Simulation summary

* V2PAsS6 (Cm, #8): MACE-MPA-0 (machine-learned potential) (remark: doubtful: it includes the strain energy of another functional's geometry) E_f -0.44 eV per atom
* PtCoFeTi (P4mm, #99): PET-OMat-S (machine-learned potential) E_f -0.37 eV per atom
* InN (P-6m2): rev-vdW-DF2 E_f 0.52 eV per atom [lab value: InN (wurtzite, P63mc): formation enthalpy = -4.6 kcal/mol (298 K)]
* Mo2TiWTe8 (Pm, #6): PET-MAD-S 1.6 (machine-learned potential) (remark: doubtful: it includes the strain energy of another functional's geometry) E_f -0.30 eV per atom
* CoNiSi2 (P4/mmm, #123): GGA-PBEsol E_f -0.47 eV per atom
* CsCd4As3 (R-3m): r²SCAN E_f -0.36 eV per atom
* LaCuC2O6 (R-3, #148): PBE+D3(BJ) (remark: doubtful: it includes the strain energy of another functional's geometry) E_f -1.76 eV per atom
* ordered Cd0.5Mg0.5S0.2Se0.8 (Cm, #8): GGA-PBE E_f -0.95 eV per atom
* Ni3PtGe2Si2 (Pm, #6): RPBE (remark: doubtful: it includes the strain energy of another functional's geometry) E_f -0.34 eV per atom
* ordered Hg0.25Zn0.75S (P3m1, #156): PET-OMat-S+D3(BJ) (machine-learned potential) E_f -0.68 eV per atom
* ordered CoNiSi0.5Ge0.5 (Pm, #6): GGA-PBEsol E_f -0.44 eV per atom
* In2AsAlN4 (Pm, #6): PET-OMat-S (machine-learned potential) E_f -0.10 eV per atom
* ordered MgS0.8Se0.2 (I4/mmm, #139): DFT-LDA E_f -1.53 eV per atom
* CdSnMoO6 (P312): vdW-DF-C09 E_f -1.83 eV per atom
* V2N (I41/amd): PET-MAD-S 1.6 (machine-learned potential) E_f -1.04 eV per atom [lab value: V2N (P-31m): formation enthalpy = -264.5 kJ/mol (298 K)]
* Ni6Mn11Pr5 (Cmmm, #65): GGA-PBE E_f 0.10 eV per atom
* MgBa2TeO6 (Fm-3m): GGA-PBE E_f -2.30 eV per atom
* W2Ta2S3Se5 (P3m1): r2SCAN+rVV10 (remark: doubtful: it includes the strain energy of another functional's geometry) E_f -0.87 eV per atom
* Bi2MnCa (P4/nmm, #129): GGA-PBEsol E_f -0.28 eV per atom
* IrTaO4 (Pmn21, #31): GGA-PBEsol E_f -1.82 eV per atom
* In2GeSiO7 (Cm): DFT-LDA (remark: doubtful: it includes the strain energy of another functional's geometry) E_f -2.20 eV per atom
* Ti2TaZrSi4 (Pmmm, #47): GGA-PBE (remark: doubtful: it includes the strain energy of another functional's geometry) E_f -0.45 eV per atom
* full-Heusler Co2FeGe: r²SCAN E_f -0.23 eV per atom [lab value: formation enthalpy = -46 kJ/mol (give or take 0.022, at 298 K, by direct synthesis calorimetry)]
* ordered Hf0.25Zr0.25Ti0.5O2 (C222, #21): RPBE (remark: doubtful: it includes the strain energy of another functional's geometry) E_f -3.10 eV per atom
* Pt5S7Se3 (P3m1), P3m1 order with 20% unlike pairs: r2SCAN+rVV10 (remark: doubtful: it includes the strain energy of another functional's geometry) E_f -0.48 eV per atom
* Hg4KAs3 (P4/mmm, #123): PET-OMat-S (machine-learned potential) (remark: doubtful: it relaxed to a cell whose proportions differ from the given one's by over 8%) E_f -0.01 eV per atom
* In3Pb2 (C2/m): MACE-MPA-0 (machine-learned potential) (remark: doubtful) E_f 0.01 eV per atom [lab value: In0.6Pb0.4 (alloy, Fm-3m): formation enthalpy = 1.255 kJ/mol (315 K, liquid tin solution calorimetry)]
* Zn5V2Rb2Sb2 (Cmcm, #63): GGA-PBE E_f 0.19 eV per atom
* Ge2SbInTe5 (P3m1, #156), P3m1 configuration, 10% heteroatomic pairs: r2SCAN+rVV10 E_f -0.15 eV per atom
* ordered PdGe0.25Si0.75 (P21, #4): SCAN (remark: doubtful: it includes the strain energy of another functional's geometry) E_f -0.56 eV per atom
* ordered Ga0.5Al1.5O3 (R-3, #148): GGA-PBEsol E_f -2.72 eV per atom
* BiInSc2O6 (Cm, #8): GGA-PBE (remark: doubtful: it includes the strain energy of another functional's geometry) E_f -2.37 eV per atom